DFT results

DFT-r2SCAN predicts that Zn substituting for Pd (site 1 of 3) in Pd4Ni2Ge2Si (space group Amm2) (1 in 16) has a DOS near E_F (about ±0.4 eV) of 0.215 states/eV per atom.

WC gives wolframite-type magnesium molybdate (remark: doubtful: it includes the strain energy of another functional's geometry) a formation energy of -2.47 eV/atom. When MgMoO4 (monoclinic, C2/m) is measured, the formation enthalpy is -1400.4 kJ/mol (298 K).

DFT-r2SCAN gives La2CoNiO6 (space group R-3, no. 148) a maximum local spin moment of 1.470 Bohr magnetons and a DOS near E_F (about ±0.2 eV) of 0.657 states/eV per atom.

DFT (LDA) gives P substituting for O (6-fold site) in Ca6SnO8 (space group Fm-3m) (1 in 16) a net spin magnetisation per cell of 1 Bohr magnetons and a maximum local spin moment of 0.619 Bohr magnetons.

r2SCAN+SOC predicts that the (001) face of titanium diselenide (TiSe2) (space group Fd-3m, no. 227) (slab thickness = 12.6 Å) (remark: doubtful: the gap is so narrow that the bands may be crossed or inverted) has a calculated minimum direct band gap of 0.027 eV. Experiment gives TiSe2 (P-3c1) a band gap of 0.09 eV (film, 3 layers, 10 K, ARPES).

DFT-HSE06 predicts that Na5InS4 (001) (space group P21/m, no. 11) (slab thickness = 15.6 Å) has a calculated minimum direct band gap of 3.216 eV.

DFT-PBEsol gives Hf2TiO6 (001) (space group P42/mnm, no. 136) (slab thickness = 9.4 Å) an E_surf of 1.87 J/m2.

MN15 predicts that As_Sb⁰ (next to 4 Ga) in Ga3AlAs2Sb2 (space group Pm, no. 6) (cell size N_atoms = 32) has a calculated max. energy gap near E_F of 1.907 eV and a calculated HOMO-LUMO energy gap ΔE_HL of 1.907 eV.